EuZnGe (P63/mmc): theory against experiment

Lattice constant c. Calculations give 8.131 Å with DFT-PBEsol. Experiment gives 8.599 Å (hexagonal ZrBeSi-type, single crystal, 300 K, synchrotron single-crystal XRD).

Lattice constant a. Calculations give 4.268 Å with DFT-PBEsol. Experiment gives 4.37 Å (hexagonal ZrBeSi-type, single crystal, 300 K, synchrotron single-crystal XRD).

Net moment. Calculations give 2.34 μB/atom with DFT-r2SCAN, 2.331 μB/atom with DFT-PBEsol, 2.34 μB/atom with r2SCAN+rVV10 and 2.339 μB/atom with mBEEF. Measurements give 2.333 μB (saturation moment per atom, hexagonal ZrBeSi-type, single crystal, in a saturating field, 1.8 K, SQUID magnetometry).